DFT results

full-Heusler Co2FeSi, biaxially strained by +2.25% in the (001) plane | rSCAN | total magnetic moment per atom: 1.50 Bohr magnetons per atom [measured: unstrained Co2FeSi (L2_1 Heusler, Fm-3m): saturation moment per atom = 1.492 μB (5 K, SQUID magnetometry)]
CrF4 (space group P21/c, No. 14) | r2SCAN+rVV10 | total magnetic moment per atom: 0.40 Bohr magnetons per atom
Ni3In (space group P63/mmc, No. 194), uniaxial [1-100] strain of -2.4% | rev-vdW-DF2 | total magnetic moment per atom: 0.12 Bohr magnetons per atom
TiWCrC3 (space group P3m1) | r2SCAN+SOC | total magnetic moment per atom: 0.37 Bohr magnetons per atom